Calculated properties

compound, space group, case, theory, remark, result, measured
HfZr2O6, Immm, at 16 GPa, RPBE, doubtful, hole effective mass mh* harmonically averaged over directions 0.704 m_0, -
Fe6CoPt, P4/mmm, -, PET-OMat-S (machine-learned potential), -, V/N 12.3 Å³/atom, -
ZrSnGeSi₃N₈, "R3m, No. 160", +2.4% uniaxial strain along [0001], r²SCAN, -, "hole effective mass mh* harmonically averaged over directions 0.375 m_0; E_strain 5.557 meV/atom; uniaxial stress (+ tensile, − compressive) 6.957 GPa", -
Sb, Cmmm, -, PET-OMat-S (machine-learned potential), -, V/N 29.6 Å³/atom, "Sb (R-3m): volume = 29.96 Å³/atom (4 K, diffraction)"
alpha-germanium telluride, "R3m, No. 160", -, r²SCAN, -, theoretical band-gap energy 0.61 eV, band gap = 0.6 eV (distorted rock salt)
HfTiV₂O₈, "C222, No. 21", -1.5% biaxial strain in the (010) plane, CHGNet 0.3.0 (machine-learned potential), -, V/N 12.2 Å³/atom, -
PbCdGeS4, I-4, -, HSE06@PBE, -, "theoretical direct gap Eg,dir 3.129 eV", -
WSTe, R3m, -, PBE+D3(BJ), -, modulus of rigidity (Hill average) 42.67 GPa; Hill-averaged Young's modulus 103.7 GPa; C11 195.1 GPa; C12 36.27 GPa; C13 20.50 GPa, -
Ga2PAs, P3m1, -3% biaxial strain in the (10-10) plane, GFN1-xTB (tight binding), -, lowest zone-center optical phonon frequency (negative if imaginary) 51.28 cm-1, -
Sc₂AlN₃, "P3̄m1, No. 164", -, PBE, -, "theoretical direct gap Eg,dir 1.836 eV", -
WMoO₂S₂, "P6̄m2, No. 187", -, vdW-DF2, -, C33 59.05 GPa; C44 3.57 GPa, -
Mn₄InAlC₂, "P6̄m2, No. 187", -, PET-OMat-S (machine-learned potential), -, V/N 11.8 Å³/atom, -
Mn3GaN, P4/mmm, +1.5% biaxial strain in the (001) plane, PBEsol, not the ground state, lattice parameter a 3.801 Å; cell parameter along the c axis 3.707 Å; density 7.705 g/cm3; mean nearest-neighbour distance 2.033 Å; minimum distance from Ga to its nearest neighbors 2.655 Å; distance from Ga to its farthest first-shell neighbor 2.688 Å, -
HfMoTiN₃, "Imm2, No. 44", -, vdW-DF-C09, -, DOS near EF (about ±0.2 eV) 0.404 states/eV per atom, -
rubidium manganese bromide, "P6₃/mmc, No. 194", spins ferromagnetic, LDA+U, -, net spin moment 1.00 μ_B/atom, -
Ru₂IrNiSi₈, "P2/m, No. 10", -, r²SCAN, -, DOS near EF (about ±0.4 eV) 0.393 states/eV per atom, -